| compound | space group | case | functional | remark | result | measured |
|---|---|---|---|---|---|---|
| hexagonal Ga₃ZnZr₃Ge₂ | P-62m | - | AM05 | - | V/N 17.0 Å³ per atom | - |
| MgZn5S2Te4 | P3m1 | at 6 GPa | SevenNet-l3i5+D3(BJ) (machine-learned potential) | - | V/N 23.6 Å³ per atom | - |
| SC16 gallium arsenide | - | +3% uniaxial strain along [001], other dimensions held | r2SCAN meta-GGA | without LO-TO splitting | top zone-centre optical mode 249 1/cm | unstrained GaAs (F-43m): highest zone-centre phonon = 267.5 cm⁻¹ (zone-centre TO phonon) |
| cubic C (carbon) | Fd-3m | +2.4% uniaxial strain along [111], other dimensions held | DFT-LDA | - | ε_s 5.8 | C (diamond, Fd-3m): static permittivity = 5.5 (undoped) |
| Ta2VMo | Fm-3m | - | r2SCAN meta-GGA | without LO-TO splitting | top zone-centre optical mode 243 1/cm | - |
| SrHfF6 | R-3m | - | rev-vdW-DF2 | doubtful | hole effective mass (harmonic mean over directions) 2.871 m_e | - |
| tetragonal Ru₂LaGe₂ | I4/mmm | on the lattice of LaCo2Ge2 | r2SCAN+SOC | - | N(E) within ~0.2 eV of E_F 0.549 states/eV per atom | - |
| orthorhombic SnGaSr₂ | Amm2 | - | r2SCAN meta-GGA | - | cell length a 4.501 Å; unit cell dimension b 4.861 Å; c lattice constant 12.08 Å; volumetric mass density 4.569 g/cc; average distance from each atom to its closest neighbor 3.116 Å | - |
| MgGeSnS3 | P3m1 | - | DFT (PBEsol) | - | V/N 20.3 Å³ per atom | - |
| 4H-SiC | P63mc | - | LDA (VWN) | - | calculated band gap 2.18 eV | band gap = 3.25 eV (4H, indirect) |
| orthorhombic GaPt₂CaSr | Imm2 | -0.5% biaxial strain in the (010) plane | SevenNet-0 (machine-learned potential) | - | lowest optical phonon frequency at Γ (imaginary shown as negative) 56.56 1/cm | - |
| trigonal Ba₃Se₂Te | P-3m1 | - | DFT (PBEsol) | - | single-crystal elastic constant C13 28.16 GPa; single-crystal elastic constant C33 55.71 GPa; single-crystal elastic constant C44 29.96 GPa; Hill-averaged Poisson ratio 0.264; polycrystalline longitudinal sound velocity 3.547 km s⁻¹; isotropic aggregate V_S 2.010 km s⁻¹ | - |
| hexagonal ordered CuZn₂Ge₀.₅Si₀.₅ | P-6m2 | - | MACE-MPA-0 (machine-learned potential) | - | heat of formation 0.10 eV per atom | - |
| RhTeS2 | C2/m | - | r2SCAN meta-GGA | - | V/N 21.2 Å³ per atom | - |
| monoclinic Ge₂C₃ | C2/m | - | DFT (PBEsol) | - | V/N 10.7 Å³ per atom | - |
| trigonal ordered Rb₀.₅K₁.₅NaSb | P3m1 | - | LC-ωPBE | - | single-crystal elastic constant C33 29.04 GPa; single-crystal elastic constant C44 8.75 GPa; Hill-averaged Poisson ratio 0.230; polycrystalline longitudinal sound velocity 3.401 km s⁻¹; isotropic aggregate V_S 2.013 km s⁻¹; elastic Debye temperature θ_D 198.1 K | - |
| BeCdSnSiP4 | I-4 | - | DFT (PBEsol) | - | CBM effective mass 0.29 m_e | - |
| CuAl2-type diiron boride | - | - | r2SCAN+rVV10 | - | net spin moment 1.54 μB per atom | saturation moment per atom = 1.27 μB (extrapolated to 0 K) |
| orthorhombic NbHfCo₄Si₄ | Cmmm | +2.4% uniaxial strain along [100], other dimensions held | r2SCAN meta-GGA | - | lowest optical phonon frequency at Γ (imaginary shown as negative) 111.9 1/cm | - |
| cubic Fe₄VMg | F-43m | - | PET-OMat-S (machine-learned potential) | - | polycrystalline longitudinal sound velocity 5.575 km s⁻¹; isotropic aggregate V_S 3.516 km s⁻¹; elastic Debye temperature θ_D 493.8 K | - |
| tetragonal Ni₂RhMgC | P4/mmm | - | PET-OMat-S (machine-learned potential) | - | shear modulus (VRH average) 69.21 GPa; VRH Young's modulus 184.1 GPa; single-crystal elastic constant C11 291.7 GPa; single-crystal elastic constant C12 116.1 GPa; single-crystal elastic constant C13 111.7 GPa; single-crystal elastic constant C33 374.4 GPa | - |
| tetragonal ordered Sn₀.₁₂₅Ge₀.₂₅Si₀.₆₂₅ | P-42m | +2% uniaxial strain along [001] | PBEsol on HSE06 bands + SOC | doubtful | μ_n (directional avg., T = 300 K) 3833 cm² V⁻¹ s⁻¹; electron mobility along the stress direction at 300 K 3124 cm² V⁻¹ s⁻¹; average electron mobility perpendicular to the stress at 300 K 4188 cm² V⁻¹ s⁻¹ | - |
| rhombohedral PbAg₂SrCl₆ | R-3 | +1.5% uniaxial strain along [1-100], other dimensions held | SG4 | doubtful: the k-points may have missed a band edge, or a crossing of bands | calculated band gap 3.20 eV | - |
| tetragonal Ga₅RuSc | P4/mmm | - | r2SCAN meta-GGA | - | volumetric mass density 6.963 g/cc; average distance from each atom to its closest neighbor 2.613 Å; cell length a 4.206 Å; c lattice constant 6.668 Å; ⟨d⟩ from the Ru site to its 8 NNs 2.503 Å | - |